Calculations on Al3 Bi4 Ga2 P1 (R3m) with HSE06 yield a computed band gap of 0.00 eV.

Calculations on B2 Y3 (R-3m) with HSEsol yield a computed band gap of 0.00 eV.

Calculations on BeZnGe2As4 (I-4) (+1% uniaxial strain along [110]) with HSE06 yield a computed band gap of 1.24 eV.

Calculations on Mo1 Nb3 W4 (Cm) with N12 yield a computed band gap of 0.00 eV.

With PBE0-1/3, we obtain for Cd2 O1 S1 (Pnma) a computed band gap of 2.34 eV.

With RS-DDH, we obtain for ordered Mg0.5Zn0.5Se (R3m) (-3.6% isotropic strain within the (0001) plane) a computed band gap of 2.95 eV.

With HSEsol, we obtain for O3 Pb1 Sn1 (R-3) (external pressure of 9 GPa) a computed band gap of 3.39 eV. Experiment gives O3 Pb1 Sn1 (Fd-3m) at ambient pressure a band gap of 2.8 eV (powder, UV-vis diffuse reflectance).

With r²SCAN+D4, we obtain for h-MgO (P63/mmc) (at 8 GPa) a computed band gap of 4.43 eV. Experiment gives MgO (Fm-3m) at ambient pressure a band gap of 7.83 eV.

With optPBE-vdW, we obtain for ZrO2 (C2/m) a computed band gap of 4.36 eV. When ZrO2 (phase not stated) is measured, the band gap is 5.8 eV (indirect).

With r2SCAN, we obtain for PdIn3 (Cmcm) a computed band gap of 0.00 eV.

With DD-PBE0+SOC, we obtain for AcHgO6I (P312) (-3% biaxial strain in the (0001) plane) a computed band gap of 4.09 eV.

Calculations on S2 Sn1 (Fd-3m) (uniaxial ε_[001] = -3.6%, ε⊥ = 0) with HSE06 yield a computed band gap of 1.94 eV. In the lab, unstrained S2 Sn1 (berndtite, P-3m1) shows a band gap of 2.1 eV.

Calculations on Al1 B4 N5 (R3m) with DD-PBE0 yield a computed band gap of 4.63 eV.

With HSE06, we obtain for Ce1 Sc1 Si1 (I4/mmm) (-3% biaxial strain in (001), no Poisson relaxation) a computed band gap of 0.00 eV.

With SOGGA, we obtain for Mg2 S3 Se1 Zn2 (P3m1) a computed band gap of 1.79 eV.

With HSE06, we obtain for Al2 C4 Ti3 V3 (P-3m1) a computed band gap of 0.00 eV.

With HSE06, we obtain for Al1 As1 In1 P1 (Pmm2) (at the lattice parameters of InGaPAs) a computed band gap of 1.63 eV.

With HSE06, we obtain for Cd1 S6 Se2 Zn7 (P3m1) a computed band gap of 2.48 eV.

With DD-r²SCANH, we obtain for ordered In1.5Al0.5S3 (Cm) (sheared by +2.4% between the [100] and [010] axes) (remark: doubtful: the cells may differ in a second way, such as a distortion that only some of them made, so their differences needn't come from the stated change) a computed band gap of 1.98 eV.

With r2SCAN, we obtain for F2 Fe2 O1 Pb2 S2 (I4/mmm) (remark: doubtful: the run may have ended in a false, metastable or unconverged electronic or spin state) a computed band gap of 0.00 eV.

With SCAN+rVV10, we obtain for Ga1 In1 Se1 Te1 (P1) a computed band gap of 0.53 eV.

With HLE17, we obtain for rock salt BaO (Fm-3m) (+0.8% uniaxial strain parallel to [001]) a computed band gap of 3.19 eV. In the lab, unstrained BaO (rocksalt, Fm-3m) shows a band gap of 4.0 eV.

With HSE06+D3(BJ), we obtain for Nb1 S2 Se2 Ta1 (P3m1) a computed band gap of 0.00 eV.

With r²SCANh, we obtain for Al1 Ga1 Ge1 Rb2 Si1 (Cm) a computed band gap of 0.72 eV.

Calculations on CrB-type NiB (sheared by +3% between the [010] and [100] axes) with HSE06 yield a computed band gap of 0.00 eV. Experiment gives unstrained NiB (Cmcm) a band gap of 0 eV (metallic, no gap).

Calculations on Hg1 Se2 Te3 Zn4 (R3m) (-1.2% uniaxial strain parallel to [11-20]) with GW (G0W0 from r²SCAN) yield a computed band gap of 0.60 eV.

Calculations on Co2 Mg2 O5 Zn1 (Imm2) with HSE06 yield a computed band gap of 2.40 eV.

Calculations on Al4 As2 Ga1 Sb3 (R3m) with MVS yield a computed band gap of 0.95 eV.

Calculations on K2 Pd1 Te2 (Immm) with PBEsol+DMFT yield a computed band gap of 0.51 eV.

With HSE06, we obtain for AgLa2Y (P4mm) (on the lattice of MgLa2Y) a computed band gap of 0.00 eV.

Calculations on Al2PSb (P-4m2) (-1% biaxial strain in the (110) plane) with HSE06 yield a computed band gap of 1.18 eV.

Calculations on I3 Mg3 P1 (Pm) with HSE06 yield a computed band gap of 3.24 eV.